{"compound": "Tl4SnSe3", "space_group": "I4/mcm", "method": "r²SCAN+rVV10", "formation energy from the elements [eV/atom]": -0.41}
{"compound": "BaCoSi₂O₆", "space_group": "Pmmm", "method": "r²SCAN+U", "formation energy from the elements [eV/atom]": -2.30}
{"compound": "Ag₄TeSe₃S₄", "space_group": "P1", "method": "DFT-PBEsol", "formation energy from the elements [eV/atom]": 0.02}
{"compound": "hexagonal antiperovskite Ba₃BiN", "method": "r²SCAN+rVV10", "formation energy from the elements [eV/atom]": -1.09}
{"compound": "NaAlO2", "space_group": "Pna21", "experiment": "formation enthalpy -1133 kJ/mol (298 K)", "method": "DFT-r2SCAN", "formation energy from the elements [eV/atom]": -2.81}
{"compound": "SnCl₃", "space_group": "R3", "method": "r²SCAN+rVV10", "formation energy from the elements [eV/atom]": -1.20}
{"compound": "NiGa", "space_group": "P6/mmm", "experiment": "NiGa (B2, Pm-3m): formation enthalpy -91 kJ/mol", "method": "DFT-r2SCAN", "formation energy from the elements [eV/atom]": -0.40}
{"compound": "Ag3TeI", "space_group": "Pc", "method": "r²SCAN+rVV10", "formation energy from the elements [eV/atom]": -0.13}
{"compound": "RbNa₂LuF₆", "space_group": "P4₂", "method": "DFT-r2SCAN", "formation energy from the elements [eV/atom]": -3.52}
{"compound": "Th₃Al₂C", "space_group": "P4₁32", "method": "DFT-r2SCAN", "formation energy from the elements [eV/atom]": -0.26}
{"compound": "BiTeCl", "space_group": "P63mc", "experiment": "formation enthalpy -165.2 kJ/mol (298 K, from decomposition vapour pressure data)", "method": "r²SCAN+rVV10", "formation energy from the elements [eV/atom]": -0.72}
{"compound": "Na₄LiMg₂AlF₁₂", "space_group": "R3", "method": "DFT-r2SCAN", "formation energy from the elements [eV/atom]": -3.45}
{"compound": "HfOF₂", "space_group": "P3₁21", "method": "DFT-r2SCAN", "formation energy from the elements [eV/atom]": -3.92}
{"compound": "SbSeI", "space_group": "P3m1", "experiment": "SbSeI (Pnma): formation enthalpy -22.3 kcal/mol (vapour pressure measurement)", "method": "r²SCAN+D4", "formation energy from the elements [eV/atom]": -0.32}
{"compound": "SrGeTeO6", "space_group": "P312", "method": "DFT-HSE06", "formation energy from the elements [eV/atom]": -1.84}
{"compound": "SrYbNi₂N₂", "space_group": "P4̄m2", "method": "DFT-r2SCAN", "formation energy from the elements [eV/atom]": -0.82}
{"compound": "TiFeB", "space_group": "P-62m", "method": "DFT-r2SCAN", "formation energy from the elements [eV/atom]": -0.59}
{"compound": "CuP₄S₃Br", "space_group": "P1̄", "method": "r²SCAN+rVV10", "formation energy from the elements [eV/atom]": -0.26}
{"compound": "CaHgBi", "space_group": "F4̄3m", "method": "DFT-PBEsol", "formation energy from the elements [eV/atom]": -0.47}
{"compound": "Na₃TaS₄", "space_group": "P4̄2₁c", "method": "r²SCAN+rVV10", "formation energy from the elements [eV/atom]": -1.32}
{"compound": "Nb2OS5", "space_group": "P-1", "method": "r²SCAN+rVV10", "formation energy from the elements [eV/atom]": -1.14}
{"compound": "PbPO₃F", "space_group": "Cc", "method": "DFT-r2SCAN", "formation energy from the elements [eV/atom]": -2.30}
{"compound": "BC₆N", "space_group": "P222₁", "method": "r²SCAN+D4", "formation energy from the elements [eV/atom]": -0.03}
{"compound": "GaAl", "space_group": "I4/mmm", "method": "DFT-r2SCAN", "formation energy from the elements [eV/atom]": 0.05}